Calculations on marcasite-type ruthenium diarsenide (space group Pnnm, No. 58) with PBE yield a volume of 17 Å3/atom. When it is measured, the volume is 16.61 Å³/atom (diffraction). Calculations on NbFe3Li3O8 (space group R-3m, No. 166) (+1.5% [0001] uniaxial strain) with PET-OMat-S (machine-learned potential) yield a volume of 11 Å3/atom. With PBEsol, we obtain for bismuth (space group P4/nmm, No. 129) a volume of 33 Å3/atom. Experimentally, Bi (R-3m) has a volume of 35.39 Å³/atom (diffraction). Calculations on GaAlAsSb (space group Pmm2) with PBEsol yield a volume of 26 Å3/atom. Calculations on silicon (space group I-43m, No. 217) with spline MEAM (force field) yield a volume of 22 Å3/atom. Measurements on Si (Fd-3m) find a volume of 20.02 Å³/atom (298 K, diffraction). With PBE, we obtain for AlIn2N3 (space group R3, No. 146) a volume of 14 Å3/atom. With PET-OMat-S (machine-learned potential), we obtain for Zn3Mn (space group Pm-3m, No. 221) (remark: not the ground state) a volume of 13 Å3/atom. Experimentally, it has a volume of 14.38 Å³/atom (diffraction). With SevenNet-0 (machine-learned potential), we obtain for Zr2CSe MAX phase a volume of 17 Å3/atom. With MACE-MPA-0 (machine-learned potential), we obtain for wurtzite indium bismuthide a volume of 39 Å3/atom. Experiment gives InBi (P4/nmm) a volume of 29.88 Å³/atom (diffraction). With PBEsol, we obtain for Chevrel-phase Mo6NaSe8 (+1.2% (0001) biaxial strain) a volume of 21 Å3/atom. Experimentally, unstrained Mo6NaSe8 (R-3) has a volume of 20.66 Å³/atom (300 K, diffraction). With PBEsol, we obtain for CSi5 (space group P3m1) a volume of 17 Å3/atom. Calculations on Al2SiO5 (space group Cmcm, No. 63) with r2SCAN yield a volume of 9 Å3/atom. In experiments on Al2SiO5 (P-1), the volume is 9.13 Å³/atom (diffraction). With PBEsol, we obtain for BaSrHfTiO6 (space group Pmmm) a volume of 13 Å3/atom. Calculations on zirconium silicate (space group F-43m, No. 216) with r2SCAN yield a volume of 23 Å3/atom. As measured, ZrSiO4 (I41/amd) has a volume of 10.91 Å³/atom (diffraction). Calculations on SnCs4TeS3 (space group R3m, No. 160) with PBEsol yield a volume of 40 Å3/atom. Calculations on ordered Hf0.75Ti0.25C (space group P4/mmm, No. 123) with PET-MAD-S 1.6 (machine-learned potential) yield a volume of 12 Å3/atom.